Computed values

We ran PBE+D3(BJ) on tetragonal S3W (space group P4/nmm, No. 129) and found that its mean atomic volume is 28.4 Å3/atom. We ran EAM (force field) on B11 AgZr (space group P4/nmm, No. 129) (remark: doubtful: it relaxed to a cell whose proportions differ from the given one's by over 8%) and found that its mean atomic volume is 20.4 Å3/atom. Experiment gives it a volume of 19.85 Å³/atom (diffraction). When tetragonal Ge2LaPd2 (space group I4/mmm, No. 139) is calculated with DFT-PBE, the mean atomic volume is 20.1 Å3/atom. We ran PBE+D3(BJ) on rutile O2Sn (+1% (001) biaxial strain) and found that its mean atomic volume is 12.8 Å3/atom. In experiments on unstrained O2Sn (P42/mnm), the volume is 11.92 Å³/atom (diffraction). We ran AM05 on ZrWN2 (space group Imm2) and found that its mean atomic volume is 10.9 Å3/atom. When Pb2HfTiO6 (space group P4mm) is calculated with MACE-MPA-0 (machine-learned potential), the mean atomic volume is 14.0 Å3/atom. We ran DFT (r2SCAN) on hexagonal Cl3P3Pb2Ti2 (space group P-6m2, No. 187) and found that its mean atomic volume is 21.1 Å3/atom. When alpha-OSn (+1.5% (001) biaxial strain) is calculated with DFT (LDA), the mean atomic volume is 17.0 Å3/atom. In the lab, unstrained OSn (P4/nmm) shows a volume of 17.48 Å³/atom (diffraction). We ran DFT-PBE on monoclinic GeNiSiV (space group Pm, No. 6) and found that its mean atomic volume is 14.1 Å3/atom. We ran PET-OMAD-S (machine-learned potential) on InGa2PAs2 (space group P3m1) and found that its mean atomic volume is 23.6 Å3/atom. We ran DFT-PBE on orthorhombic CdMg3S2Se2 (space group Cmm2, No. 35) (+0.75% (001) biaxial strain) and found that its mean atomic volume is 26.0 Å3/atom. When rhombohedral Cd2O6TiZr (space group R3, No. 146) is calculated with SevenNet-0 (machine-learned potential), the mean atomic volume is 13.0 Å3/atom. We ran GFN1-xTB (tight binding) on Bi2Te (space group P-3m1) and found that its mean atomic volume is 31.5 Å3/atom. We ran DFT-PBEsol on SrScSn2Si2 (space group Amm2) (-0.5% biaxial strain in the (001) plane) and found that its mean atomic volume is 22.6 Å3/atom. When orthorhombic Ge3O8Si (space group Cmmm, No. 65) is calculated with MACE-MPA-0 (machine-learned potential), the mean atomic volume is 9.3 Å3/atom. We ran PET-OMat-S (machine-learned potential) on InTe (space group Fm-3m) and found that its mean atomic volume is 31.1 Å3/atom. As measured, it has a volume of 29.22 Å³/atom (diffraction). When orthorhombic Li2O2Pd (space group Immm, No. 71) (ε_[010] = -0.75%, uniaxial) is calculated with r2SCAN+rVV10, the mean atomic volume is 10.2 Å3/atom. In experiments on unstrained Li2O2Pd (Immm), the volume is 10.41 Å³/atom (diffraction). We ran PBEsol+D3(BJ) on monoclinic As3In7P4 (space group Cm, No. 8) (+1.2% (001) biaxial strain) and found that its mean atomic volume is 26.6 Å3/atom. When orthorhombic HfO4Sn (space group Cmmm, No. 65) (ε_[100] = +2.4%, uniaxial) is calculated with PET-OMAD-S (machine-learned potential), the mean atomic volume is 12.5 Å3/atom. When BaCd2Se3 (space group Cmmm) (at 2 GPa) is calculated with DFT-PBEsol, the mean atomic volume is 28.6 Å3/atom. We ran WC on cubic GaKO2 (space group Fd-3m, No. 227) (external pressure of 5 GPa) and found that its mean atomic volume is 18.3 Å3/atom. Experimentally, GaKO2 (Pbca) at ambient pressure has a volume of 15.07 Å³/atom (diffraction). We ran DFT (r2SCAN) on hexagonal Ag4In6Rb (space group P-6m2, No. 187) and found that its mean atomic volume is 24.3 Å3/atom. We ran DFT-PBEsol on CoNi3Ge2Si2 (space group Pm) (+2.25% biaxial strain in the (001) plane) and found that its mean atomic volume is 12.6 Å3/atom. When In3Ga4AlAs8 (space group Pm) (+2% biaxial strain in the (001) plane) is calculated with PET-OMat-S (machine-learned potential), the mean atomic volume is 26.6 Å3/atom. When TaPtSi (space group F-43m) (at 16 GPa) is calculated with DFT (r2SCAN), the mean atomic volume is 16.6 Å3/atom. When rhombohedral AgAu2Sb (space group R-3m, No. 166) (external pressure of 4.5 GPa) is calculated with DFT (r2SCAN), the mean atomic volume is 19.1 Å3/atom. When CaCO3 (space group Pnma) is calculated with DFT-PBE, the mean atomic volume is 12.9 Å3/atom. As measured, it has a volume of 11.35 Å³/atom (diffraction). We ran DFT-PBEsol on orthorhombic Ge4NbSc (space group F222, No. 22) and found that its mean atomic volume is 16.6 Å3/atom. We ran CHGNet 0.3.0 (machine-learned potential) on cubic O3PbTi (space group Pm-3m, No. 221) (external pressure of 20 GPa) and found that its mean atomic volume is 11.4 Å3/atom. In the lab, O3PbTi (P4mm) at ambient pressure shows a volume of 12.66 Å³/atom (90 K, diffraction). When cubic InO3Ti (space group Pm-3m, No. 221) is calculated with MACE-MPA-0 (machine-learned potential), the mean atomic volume is 12.2 Å3/atom. When hexagonal GeNiPt (space group P63/mmc, No. 194) is calculated with DFT-PBEsol, the mean atomic volume is 13.2 Å3/atom. We ran PET-OMAD-S+D3(BJ) (machine-learned potential) on trigonal MoSTe (space group P-3m1, No. 164) and found that its mean atomic volume is 19.4 Å3/atom.